DFT results

When HfZrRh$_{2}$As$_{2}$ in P$\bar{4}$m2 is calculated with r²SCAN+rVV10, the volume is 18 Å³/atom. We ran DFT (r2SCAN) on MgNa2SiSe4 in I-42m and found that its volume is 27 Å³/atom. When Sr$_{2}$Au$_{3}$Ge in R$\bar{3}$m ((0001) plane strained biaxially by +0.75%) is calculated with hybrid DFT (HSE06), the volume is 23 Å³/atom. When BaIr$_{2}$Sb$_{2}$ in I4/mmm is calculated with hybrid DFT (HSE06), the volume is 25 Å³/atom. When K$_{2}$MgH$_{3}$F in Immm (at p = 6 GPa) is calculated with DFT (r2SCAN), the volume is 13 Å³/atom. When RuNiGe2 in P4/mmm is calculated with DFT (r2SCAN), the volume is 13 Å³/atom. When full-Heusler YPd$_{2}$Sn (at p = 7.5 GPa) is calculated with SOGGA, the volume is 18 Å³/atom. In experiments on YPd2Sn (Fm-3m) at ambient pressure, the volume is 18.96 Å³/atom (diffraction). We ran DFT (PBEsol) on HfTaNbC$_{3}$ in P3m1 ((11$\bar{2}$0) plane strained biaxially by +2.4%) and found that its volume is 12 Å³/atom. We ran DFT (r2SCAN) on KZnSb in P$\bar{6}$m2 and found that its volume is 32 Å³/atom. Measurements on KZnSb (P63/mmc) find a volume of 31.24 Å³/atom (diffraction). We ran DFT (r2SCAN) on GdCo2IrPt2 in Imma (remark: doubtful) and found that its volume is 17 Å³/atom. We ran DFT (PBEsol) on Li2CuAs in F-43m and found that its volume is 13 Å³/atom. We ran rev-vdW-DF2 on LaSn$_{2}$Sb in P4/mmm and found that its volume is 28 Å³/atom. When Sn2Si2CGe3 in Amm2 is calculated with hybrid DFT (HSE06), the volume is 22 Å³/atom. We ran hybrid DFT (HSE06) on BeMg$_{3}$Se$_{4}$ in R3m and found that its volume is 24 Å³/atom. We ran SCAN+rVV10 on Pd2SO in Fmmm and found that its volume is 15 Å³/atom. We ran HSEsol on Cs2KMoBr3F3 in Fmm2 and found that its volume is 28 Å³/atom. When MoFe2Rh in I4/mmm is calculated with BEEF-vdW (remark: doubtful), the volume is 13 Å³/atom. We ran HISS on Cd$_{4}$SnSe$_{5}$ in I4/mmm (+1% [110] uniaxial strain) and found that its volume is 24 Å³/atom. When SrF2 in P42/mnm is calculated with DFT (PBEsol), the volume is 19 Å³/atom. In the lab, SrF2 (Fm-3m) shows a volume of 16.26 Å³/atom (diffraction). We ran HISS+SOC on Zr$_{2}$Al$_{3}$ in P4/m and found that its volume is 18 Å³/atom. When Ga$_{2}$TeS in P6$_{3}$mc ((0001) plane strained biaxially by +0.8%) is calculated with HSE06+D3, the volume is 27 Å³/atom. When CuInTe$_{2}$ in I$\bar{4}$2d is calculated with DFT (r2SCAN), the volume is 30 Å³/atom. Experiment gives it a volume of 29.33 Å³/atom (diffraction). We ran hybrid DFT (HSE06) on Zr$_{3}$MoRu$_{2}$ in P4/mmm and found that its volume is 18 Å³/atom. We ran PBEsol+D3(BJ) on Cs$_{2}$SiAs$_{2}$ in Ibam and found that its volume is 33 Å³/atom. When Cs2SiAs2 (Ibam) is measured, the volume is 35.06 Å³/atom (diffraction). When PtPdAgAl in P4mm is calculated with MS-PBEl, the volume is 15 Å³/atom. When KMgSb in P4/nmm is calculated with PET-OMAD-S (machine-learned potential), the volume is 31 Å³/atom. In the lab, it shows a volume of 31.65 Å³/atom (diffraction). We ran DFT (LDA) on LiBeSb in F$\bar{4}$3m and found that its volume is 17 Å³/atom. Experimentally, LiBeSb (P63mc) has a volume of 16.78 Å³/atom (diffraction). We ran DFT (PBEsol) on LaTaO$_{4}$ in P2/c and found that its volume is 14 Å³/atom. Measurements on LaTaO4 (Cmc21) find a volume of 13.63 Å³/atom (diffraction). When NbO in Pm$\bar{3}$m ((110) plane strained biaxially by +1%) is calculated with HSEsol+SOC, the volume is 12 Å³/atom. Measurements on unstrained NbO (Pm-3m) find a volume of 12.44 Å³/atom (diffraction). When AgAlGeS$_{4}$ in I$\bar{4}$ is calculated with DFT (PBEsol), the volume is 22 Å³/atom. We ran rVV10 on Sn$_{6}$As$_{5}$P in Cm and found that its volume is 29 Å³/atom. We ran DFT (PBEsol) on Ca$_{2}$Pt$_{3}$Au$_{3}$Al$_{4}$ in Cmmm and found that its volume is 18 Å³/atom.